orthorhombic Pb₇C (Amm2) by PW91 => mean atomic volume 34.0 Å³/atom
trigonal CoAg₂ (P3̄m1) by SevenNet-0 (machine-learned potential) (remark: not the ground state) => mean atomic volume 15.5 Å³/atom
Suzuki-type Li₆MgBr₈ by PBEsol => mean atomic volume 21.2 Å³/atom
B2 LiAu by PBE => mean atomic volume 15.3 Å³/atom
orthorhombic Cd₃CoSe₂S₂ (Amm2), no spin by RPBE => mean atomic volume 25.7 Å³/atom
tetragonal La₂CdS₄ (I4̄2d) by PET-MAD-S 1.6 (machine-learned potential) => mean atomic volume 23.9 Å³/atom
8H-ZnS, -0.8% biaxial strain in the (0001) plane by PET-OMAD-S (machine-learned potential) => mean atomic volume 19.0 Å³/atom [expt.: unstrained ZnS (8-layer polytype, P63mc): volume = 19.71 Å³/atom (diffraction)]
orthorhombic Hf₃Si₃N₈ (Imm2) by LDA => mean atomic volume 10.9 Å³/atom
TaSbO5 (I4mm) by SevenNet-0 (machine-learned potential) => mean atomic volume 18.9 Å³/atom
hexagonal La2O3 (P-3m1), -0.5% biaxial strain in the (0001) plane by PBE => mean atomic volume 16.5 Å³/atom [expt.: unstrained La2O3 (Ia-3): volume = 18.62 Å³/atom (diffraction)]
rhombohedral InVO₃ (R3c), -3.6% uniaxial strain along [0001] by PBEsol => mean atomic volume 10.8 Å³/atom
monoclinic Au₂CuInSn₄ (P2/m) by MACE-MPA-0 (machine-learned potential) => mean atomic volume 24.4 Å³/atom
orthorhombic SnTe (Pnma) by rVV10 => mean atomic volume 34.1 Å³/atom [expt.: SnTe (Fm-3m): volume = 31.45 Å³/atom (diffraction)]
hexagonal NiS, -1% biaxial strain in the (0001) plane by PBEsol => mean atomic volume 12.6 Å³/atom [expt.: unstrained NiS (P63/mmc): volume = 13.60 Å³/atom (diffraction)]
hexagonal PdNi₂ (P6₃/mmc) by EAM (force field) => mean atomic volume 12.9 Å³/atom
rhombohedral SnSi₄CGe₄ (R3m) by PET-MAD-S 1.6 (machine-learned potential) => mean atomic volume 20.4 Å³/atom
B2 RuTa (Pm3̄m) by r2SCAN => mean atomic volume 15.8 Å³/atom [expt.: volume = 16.19 Å³/atom (diffraction)]
monoclinic Sr₂RuSnO₆ (C2/m), +1% biaxial strain in the (100) plane by MACE-MPA-0 (machine-learned potential) => mean atomic volume 13.4 Å³/atom
monoclinic Al₃P₂As (Cc) by GFN1-xTB (tight binding) => mean atomic volume 21.4 Å³/atom
orthorhombic Mn₂Pt₃Ni₃ (Pmmm) by PBEsol => mean atomic volume 12.7 Å³/atom
hexagonal SnO₂ (P6₂22) by PET-OMat-S (machine-learned potential) => mean atomic volume 23.1 Å³/atom [expt.: SnO2 (P42/mnm): volume = 11.91 Å³/atom (diffraction)]
tetragonal ScTaO₄ (I4̄m2) by PBEsol => mean atomic volume 13.1 Å³/atom
cubic AgCd (Pm3̄m) by revPBE => mean atomic volume 20.1 Å³/atom [expt.: volume = 18.46 Å³/atom (diffraction)]
orthorhombic ordered Sr₀.₅Ca₀.₅TiO₃ (Cmcm) by rigid-ion Morse (force field) => mean atomic volume 11.7 Å³/atom